DFT results

Hf4TeS [Amm2] / r2SCAN / cell length a: 12.34 Å / unit cell dimension b: 3.461 Å / length of lattice vector c: 6.000 Å / density: 11.32 g/cm3 / mean distance to the closest neighbouring atom: 2.786 Å / mean bond length at the Te site for 6-fold coordination: 2.915 Å
AgCu2PS4 [Pmn21], +2.4% uniaxial strain along [010] / r2SCAN / cell length a: 7.549 Å / unit cell dimension b: 6.418 Å / length of lattice vector c: 6.152 Å / density: 4.392 g/cm3 / mean distance to the closest neighbouring atom: 2.187 Å / minimum first-shell coordination distance d_min of Cu: 2.284 Å; vs experiment: AgCu2PS4 (Pmn21): a = 7.632, b = 6.292, c = 6.176 Å (single crystal, 293 K, single-crystal X-ray diffraction, on the paper's own axes)
Cu1 Ir1 Ti1 [Cmcm, #63], pressure: 5 GPa / PBEsol / cell length a: 2.962 Å / unit cell dimension b: 12.97 Å / length of lattice vector c: 4.191 Å / density: 12.53 g/cm3 / mean distance to the closest neighbouring atom: 2.579 Å / minimum first-shell coordination distance d_min of Cu: 2.575 Å
As2 Ga4 N1 P1 [P-4m2, #115] / r2SCAN / cell length a: 3.777 Å / length of lattice vector c: 10.55 Å / density: 5.227 g/cm3 / mean distance to the closest neighbouring atom: 2.268 Å
Lu1 O4 W1 [P2/c, #13] / r2SCAN / cell length a: 5.049 Å / unit cell dimension b: 5.501 Å / length of lattice vector c: 5.142 Å / density: 9.927 g/cm3 / mean distance to the closest neighbouring atom: 1.955 Å / angle between the a and c axes of the conventional cell: 97.93 degrees
Bi1 C2 O3 [C2/m, #12] / HSE06+D3 / cell length a: 10.13 Å / unit cell dimension b: 7.908 Å / length of lattice vector c: 4.312 Å / density: 5.441 g/cm3 / mean distance to the closest neighbouring atom: 1.533 Å / angle between the a and c axes of the conventional cell: 97.00 degrees
ordered Cd0.4Zn0.6S0.8Se0.2 [R3m, #160] / r2SCAN / cell length a: 3.972 Å / length of lattice vector c: 49.26 Å / density: 4.649 g/cm3 / mean distance to the closest neighbouring atom: 2.393 Å
Cl4 Cs2 F2 Mn1 [I4/mmm, #139] / HSE06 / cell length a: 7.119 Å / length of lattice vector c: 10.38 Å / density: 3.160 g/cm3 / mean distance to the closest neighbouring atom: 2.420 Å / mean bond length at the Cs site for 12-fold coordination: 3.631 Å
ordered Cd0.2Hg0.8Se [I-4m2, #119] / PBEsol / cell length a: 4.338 Å / length of lattice vector c: 30.50 Å / density: 7.577 g/cm3 / mean distance to the closest neighbouring atom: 2.649 Å
ordered LiTaSe0.5S1.5 [P3m1, #156] / r2SCAN / cell length a: 3.383 Å / length of lattice vector c: 13.11 Å / density: 7.041 g/cm3 / mean distance to the closest neighbouring atom: 2.521 Å
Cu2 K2 S4 Th1 [C2/m, #12] / HSE06 / cell length a: 14.57 Å / unit cell dimension b: 4.040 Å / length of lattice vector c: 7.627 Å / density: 4.451 g/cm3 / mean distance to the closest neighbouring atom: 2.613 Å / angle between the a and c axes of the conventional cell: 110.0 degrees; vs experiment: a = 14.522, b = 4.026, c = 7.566 Å (on the paper's own axes)
LaAgMo2O8 [I-4], at 15 GPa / r2SCAN / cell length a: 5.182 Å / length of lattice vector c: 10.88 Å / density: 6.442 g/cm3 / mean distance to the closest neighbouring atom: 1.872 Å / minimum first-shell coordination distance d_min of Ag: 2.375 Å / maximum distance from Ag to its first-shell neighbors: 2.429 Å
Mg1 Se2 [Pnnm, #58] / PBEsol / cell length a: 5.207 Å / unit cell dimension b: 6.442 Å / length of lattice vector c: 4.076 Å / density: 4.427 g/cm3 / mean distance to the closest neighbouring atom: 2.486 Å / shortest interatomic distance involving Mg: 2.690 Å
B3 C1 Mo6 [Amm2, #38], under biaxial strain of -1.5% in the (001) plane / r2SCAN / cell length a: 3.085 Å / unit cell dimension b: 8.302 Å / length of lattice vector c: 8.699 Å / density: 9.243 g/cm3 / mean distance to the closest neighbouring atom: 2.234 Å / minimum first-shell coordination distance d_min of C: 2.246 Å
C3 Mg2 [C2/m, #12] / r2SCAN / cell length a: 4.774 Å / unit cell dimension b: 4.678 Å / length of lattice vector c: 5.011 Å / density: 2.592 g/cm3 / mean distance to the closest neighbouring atom: 1.687 Å / angle between the a and c axes of the conventional cell: 104.3 degrees; vs experiment: a = 4.831, b = 4.7 Å (synchrotron powder X-ray diffraction, on the paper's own axes), density = 2.58 g/cm³ (β, monoclinic)
Sc3ZnO [Pm-3m] / r2SCAN / cell length a: 4.346 Å / density: 4.375 g/cm3 / mean distance to the closest neighbouring atom: 2.353 Å
ordered AlP0.6Sb0.4 [R3m, #160], under biaxial strain of -1.5% in the (10-10) plane / r2SCAN / cell length a: 4.080 Å / length of lattice vector c: 49.30 Å / density: 3.347 g/cm3 / mean distance to the closest neighbouring atom: 2.423 Å / minimum first-shell coordination distance d_min of P: 2.350 Å / maximum distance from P to its first-shell neighbors: 2.454 Å
Cr1 Mn1 Nb2 [Fm-3m, #225] / r2SCAN / cell length a: 6.135 Å / density: 8.423 g/cm3 / mean distance to the closest neighbouring atom: 2.656 Å / minimum first-shell coordination distance d_min of Cr: 2.656 Å / maximum distance from Cr to its first-shell neighbors: 2.656 Å
C1 Si1 [P-6m2, #187], -2% [0001] uniaxial strain / r2SCAN+rVV10 / cell length a: 3.079 Å / length of lattice vector c: 6.691 Å / density: 2.424 g/cm3 / mean distance to the closest neighbouring atom: 1.778 Å / minimum first-shell coordination distance d_min of Si: 1.778 Å / maximum distance from Si to its first-shell neighbors: 1.778 Å; vs experiment: unstrained C1 Si1 (6H, P63mc): density = 3.21 g/cm³ (calculated from cell, X-ray)
Cu1 P3 Si2 [Cm, #8] / r2SCAN / cell length a: 6.432 Å / unit cell dimension b: 11.03 Å / length of lattice vector c: 3.683 Å / density: 3.296 g/cm3 / mean distance to the closest neighbouring atom: 2.235 Å / mean bond length at the Cu site for 4-fold coordination: 2.260 Å
La2 O9 Si1 Ti2 [C2/m, #12] / HSE06 / cell length a: 16.96 Å / unit cell dimension b: 5.736 Å / length of lattice vector c: 7.667 Å / density: 5.210 g/cm3 / mean distance to the closest neighbouring atom: 1.854 Å / angle between the a and c axes of the conventional cell: 111.2 degrees; vs experiment: a = 17.029, b = 5.742, c = 7.631 Å (diffraction structure determination, on the paper's own axes)
Ni1 O1 [R-3m, #166], -1% [1-100] uniaxial strain / PBEsol / cell length a: 2.903 Å / length of lattice vector c: 7.119 Å / density: 7.113 g/cm3 / mean distance to the closest neighbouring atom: 2.054 Å / minimum first-shell coordination distance d_min of Ni: 2.054 Å / maximum distance from Ni to its first-shell neighbors: 2.061 Å; vs experiment: unstrained Ni1 O1 (NaCl type, rhombohedrally distorted, R-3m): a = 4.18 Å; unstrained Ni1 O1 (trigonal, R-3m): density = 6.79 g/cm³ (296 K, X-ray density)
NiAs-type TiAs, pressure: 6 GPa / r2SCAN / cell length a: 3.606 Å / length of lattice vector c: 5.988 Å / density: 6.047 g/cm3 / mean distance to the closest neighbouring atom: 2.564 Å / minimum first-shell coordination distance d_min of As: 2.564 Å / maximum distance from As to its first-shell neighbors: 2.564 Å; vs experiment: TiAs (β, NiAs type, P63/mmc) at ambient pressure: a = 3.64, c = 6.15 Å
Fe1 Nb1 Ti2 V2 [C2/m, #12], under biaxial strain of -4.5% in the (100) plane / r2SCAN / cell length a: 8.539 Å / unit cell dimension b: 4.895 Å / length of lattice vector c: 4.696 Å / density: 6.683 g/cm3 / mean distance to the closest neighbouring atom: 2.508 Å / minimum first-shell coordination distance d_min of Ti: 2.728 Å